DFT (LDA) gives InSbTeSe [Ima2, orthorhombic] a density of states within about 0.2 eV of the Fermi level of 0.341 states/eV per atom. DFT (LDA) gives Fe4Ni [Fmmm, orthorhombic] a density of states within about 0.2 eV of the Fermi level of 1.141 states/eV per atom, a spin polarisation near the Fermi level of 11.32 % and a largest spin moment on one atom of 2.039 μB. DFT-PBEsol predicts that δ-VN has a density of states within about 0.2 eV of the Fermi level of 0.818 states/eV per atom and a mean Fermi velocity of 4.547 10⁵ m/s. AM05 predicts that Co3NiSi4 [R3, rhombohedral] (uniaxial ε_[0001] = +2.4%, ε_⊥ = 0) has a density of states within about 0.2 eV of the Fermi level of 0.410 states/eV per atom, an energy relative to the unstrained cell of 7.463 meV/atom and a uniaxial stress, positive in tension of 9.149 GPa. DFT-PBEsol predicts that Cu2Mn2AsP [P4mm, tetragonal] (remark: not the ground state) has a density of states within about 0.2 eV of the Fermi level of 0.704 states/eV per atom, a spin polarisation near the Fermi level of -18.82 % and a largest spin moment on one atom of 2.231 μB. DFT-PBE predicts that B2 PtAl [Pm-3m, cubic] (-0.75% biaxial strain parallel to (001)) has a density of states within about 0.2 eV of the Fermi level of 0.342 states/eV per atom, an energy relative to the unstrained cell of 0.445 meV/atom and a mean in-plane stress, positive in tension of -0.341 GPa. rev-vdW-DF2 gives MoReS4 [R3m, rhombohedral] (6 GPa) a density of states within about 0.2 eV of the Fermi level of 0.577 states/eV per atom. LDA (VWN) gives MnCo [P-6m2, hexagonal] (ε_[0001] = +1.5%, uniaxial) a density of states within about 0.2 eV of the Fermi level of 1.339 states/eV per atom and a mean Fermi velocity of 3.166 10⁵ m/s. DFT (r2SCAN) predicts that CoAl3 [P4/mmm, tetragonal] ((001) biaxial strain, ε_∥ = +2.4%, ε_⊥ = 0) has a density of states within about 0.2 eV of the Fermi level of 0.450 states/eV per atom, a mean Fermi velocity of 5.765 10⁵ m/s, an energy relative to the unstrained cell of 14.94 meV/atom and a mean in-plane stress, positive in tension of 6.781 GPa. r2SCAN+D3(BJ) gives simple cubic Bi [Pm-3m] a density of states within about 0.2 eV of the Fermi level of 0.506 states/eV per atom and a mean Fermi velocity of 17.96 10⁵ m/s. DFT (LDA) gives Co3Au5 [P4mm, tetragonal] a density of states within about 0.2 eV of the Fermi level of 1.035 states/eV per atom, a spin polarisation near the Fermi level of -66.31 % and a largest spin moment on one atom of 1.742 μB. DFT (LDA) predicts that ordered W0.5Mo0.5 [R-3m, rhombohedral] (9 GPa) (remark: doubtful: the k-mesh, or the interpolation on it, may be too coarse) has a density of states within about 0.2 eV of the Fermi level of 0.777 states/eV per atom and a mean Fermi velocity of 6.922 10⁵ m/s. DFT-PBE gives ScNbInC [P-6m2] a density of states within about 0.2 eV of the Fermi level of 0.381 states/eV per atom. DFT-PBEsol predicts that tetragonal perovskite SrRuO3 [I4/mcm, tetragonal] (+0.75% biaxial strain parallel to (001)) has a density of states within about 0.2 eV of the Fermi level of 0.579 states/eV per atom, a spin polarisation near the Fermi level of -18.73 %, a largest spin moment on one atom of 1.065 μB, an energy relative to the unstrained cell of 1.184 meV/atom and a mean in-plane stress, positive in tension of 2.237 GPa. Experiment gives SrRuO3 (Pnma) an ordered moment of 1.4 μB (for Ru, at a low temperature, by neutron diffraction, on a powder). DFT-PBEsol gives a sheet of HfSnSe2Te2 (+1% biaxial strain in its plane) a density of states within about 0.2 eV of the Fermi level of 0.258 states/eV per atom, an energy relative to the unstrained cell of 1.744 meV/atom and a mean in-plane stress, positive in tension of 0.658 N/m. DFT-PBEsol predicts that Fe2PtNi [Cmmm, orthorhombic] (+3% biaxial strain parallel to (010)) has a density of states within about 0.2 eV of the Fermi level of 0.698 states/eV per atom, a mean Fermi velocity of 3.847 10⁵ m/s, a spin polarisation near the Fermi level of -51.54 %, a largest spin moment on one atom of 2.743 μB and a mean in-plane stress, positive in tension of 8.062 GPa.